crystal & symmetry & case & method & calculated band-gap energy [eV] & observed \\
\hline
CdPb$_{4}$STe$_{4}$ & R$\bar{3}$m & at 2 GPa & DFT (PBEsol) & 0.30 & - \\
GaNi$_{2}$Lu$_{2}$ & Immm & - & HISS & 0.00 & - \\
CaScCu2Sn2 & P-3m1 & - & r2SCAN meta-GGA & 0.00 & - \\
GaCu$_{2}$Ge$_{3}$ & P$\bar{4}$m2 & - & HSE06 hybrid DFT & 0.00 & - \\
Sn2AsSe & R-3m & on the lattice of Sn2AsTe & HSE06 hybrid DFT & 0.00 & - \\
W2Se2STe & Cm & - & vdW-DF-C09 & 0.67 & - \\
ordered Ga$_{0.2}$Al$_{0.8}$N & Imm2 & - & DD-r²SCANH & 5.30 & - \\
ordered TaPTe$_{0.5}$Se$_{0.5}$ & C2 & - & HSE06 hybrid DFT & 0.00 & - \\
K2PF5 & I4mm & - & HSE06 hybrid DFT & 6.41 & - \\
ordered Rb$_{2}$NaP$_{0.5}$As$_{0.5}$ & P$\bar{6}$m2 & in the K$_{4}$Na$_{2}$PAs lattice & r²SCANh & 1.24 & - \\
CuFr$_{5}$O$_{2}$Te & P4/mmm & - & r²SCAN+D3(BJ)-ATM & 0.54 & - \\
lanthanum oxyfluoride & P4/nmm & in the PrOF lattice & HISS & 4.49 & - \\
post-perovskite magnesium metagermanate & - & (100) in-plane biaxial strain of +1%, no out-of-plane cell relaxation & HSE12 & 5.10 & unstrained MgGeO3 (Pbca): optical gap = 5.68 eV (polycrystal, 295 K, diffuse reflectance) \\
In$_{2}$Ca$_{2}$SrAs$_{4}$ & C2/m & - & HSE06 hybrid DFT & 0.97 & - \\
Ca8SnGeP2 & I4/mmm & at 2 GPa & HSE06 hybrid DFT & 0.00 & - \\
ordered Rb$_{0.5}$K$_{0.5}$Ba$_{0.5}$Sr$_{0.5}$Cl$_{3}$ & R3 & - & DD-r²SCANH & 8.83 & - \\